Q: What does HSEsol+SOC give for a (001) film of CuBiO3 (about 13 Å thick (on the ordered crystal's own axes), with Sb for the outermost Bi)?
A: The computed lowest direct band-gap energy E_dir is 1.745 eV.

Task: estimate the HISS result for a (11-20) slab of Th2N2Se (P-3m1) (4.0 Å thick layer).
Answer: computed lowest direct band-gap energy E_dir 2.667 eV

Q: What does r²SCAN give for the (100) surface of Ga2AlN2As (Imm2) (6.8 Å film)?
A: The mean nearest-neighbour distance is 1.979 Å, the extent of the slab's atomic coordinates along the surface normal is 5.761 Å and the minimum distance between any two atoms is 1.848 Å.

Task: estimate the r²SCAN result for MoWIn2O8 (P-1).
Answer: mixing enthalpy with respect to P21/c WInO4 and P21/c MoInO4 -42.09 meV/atom

Task: estimate the r²SCAN+rVV10 result for a neutral vacancy on the F sublattice (VF) in KCuF3 (Pm-3m) (40 atoms per supercell).
Answer: electronic density of states near the Fermi level (within about 0.4 eV) 0.323 states/eV per atom

Task: estimate the MS-B86bl result for a sheet of TlAu3O6 (C2/m) (1 layer).
Answer: E_vac − E_CBM 4.4 eV

Task: estimate the DFT-LDA result for the (100) surface of SnGe4 (I41/a) (9.2 Å film, hydrogen-capped).
Answer: computed lowest direct band-gap energy E_dir 1.543 eV

Task: estimate the HSE result for a Nb-for-Mg substitution (NbMg) in MgO (12.5% Nb-doped).
Answer: computed largest energy gap near the Fermi level 3.993 eV, computed energy separation between the highest filled and lowest empty states 1.319 eV and total magnetic moment per cell 3 μB
In the lab, undoped MgO (rock salt, Fm-3m) shows a band gap of 7.83 eV.

Q: What does r²SCAN give for a neutral Al vacancy in TiTaAl2 (P4/mmm) (32-atom cell, from the pure elements)?
A: The E_form is 3.1 eV.

Task: estimate the CHGNet 0.3.0 (machine-learned potential) result for KRbMnF5 (Pmmm) (remark: doubtful: the cell and its end members may not have kept one structure).
Answer: mixing enthalpy with respect to P4/mmm Rb2MnF5 and P4/mmm K2MnF5 -0.329 meV/atom

Q: What does PET-OMat-S (machine-learned potential) give for Mn3Ni2 (P4/mmm)?
A: The V/N is 12 A^3/atom.

Task: estimate the GGA-PBEsol result for a (110) film of Co2AlSi (about 8 Å thick (on the ordered crystal's own axes)).
Answer: length of lattice vector a 3.791 Å, b 6.044 Å, mean nearest-neighbour distance 2.345 Å and thickness between the outermost atoms 6.054 Å